Calculated properties

With r2SCAN, we obtain for VNiCu (Imm2) (+1.5% uniaxial strain along [001]) a density of states at the Fermi level of 0.604 states/eV per atom and a mean Fermi velocity of 3.812 10⁵ m/s.
With SevenNet-l3i5 (machine-learned potential), we obtain for Mn3Fe9Co4 (Pmmm) a volume of 11.4 Å³/atom.
Calculations on rhombohedral Sc$_5$AlN$_6$ (R3) with PBEsol (remark: doubtful) yield a hole mass (harmonic mean over directions) of 0.380 m_e.
With PBEsol, we obtain for monoclinic NbVO$_5$ (Cm) (under biaxial strain of -2.4% in the (001) plane) a volume of 12.7 Å³/atom.
With PBEsol, we obtain for trigonal Mo$_3$CrN$_4$ (P$\bar{3}$m1) (P3m1 ordered phase, 12% dissimilar pairs) a density of states within about 0.4 eV of the Fermi level of 0.572 states/eV per atom and an energy relative to the P-3m1 order of -0.001 meV/atom.
With PET-MAD-S 1.6 (machine-learned potential), we obtain for monoclinic Ga$_4$In$_2$N$_3$Sb$_3$ (Cm) a lowest optical phonon at the zone centre (negative if imaginary) of -47.84 cm⁻¹.
With LAK, we obtain for tetragonal HfSiC$_2$ (P$\bar{4}$m2) (remark: doubtful: the gap is so narrow that the bands may be inverted) a hole mass (harmonic mean over directions) of 0.808 m_e.
With PBE, we obtain for rosiaite-type NiSb2O6 (P-31m) a magnetic moment of 0.22 μB/atom.
With r2SCAN, we obtain for YSc2GaN4 (C2/m) a calculated band gap of 0.98 eV.
Calculations on Nb3AsP2 (Cm) (Cm order with 42% unlike pairs) with LDA (remark: doubtful: it includes the strain energy of another functional's geometry) yield a formation energy of -0.99 eV/atom.
With AM05, we obtain for rhombohedral Rb$_2$Sn$_2$O$_3$ (R$\bar{3}$m) (+1% equibiaxial strain in (0001), other strain components zero) (remark: doubtful: the differences between the cells may be largely numerical noise or rounding) a hole mass (harmonic mean over directions) of 0.258 m_e.
With MACE-MPA-0 (machine-learned potential), we obtain for TaCu (P-6m2) a lowest optical phonon at the zone centre (negative if imaginary) of 69.41 cm⁻¹.
As measured, Pd (Fm-3m) has a volume of 14.71 Å³/atom (diffraction). Calculations on hcp palladium with LDA yield a volume of 14.2 Å³/atom.
Calculations on hcp copper (+3% strain along [11$\bar{2}$0], no Poisson relaxation) with GFN1-xTB (tight binding) yield an energy relative to the unstrained cell of 3.791 meV/atom and a uniaxial stress, positive in tension of 2.595 GPa.
Calculations on cubic niobium (Im$\bar{3}$m) with LDA yield a density of states within about 0.2 eV of the Fermi level of 1.446 states/eV per atom and a mean Fermi velocity of 5.841 10⁵ m/s.
Calculations on hexagonal MoSeTe (P$\bar{6}$m2) with PBE+D3(BJ) yield a bulk modulus of 53 GPa.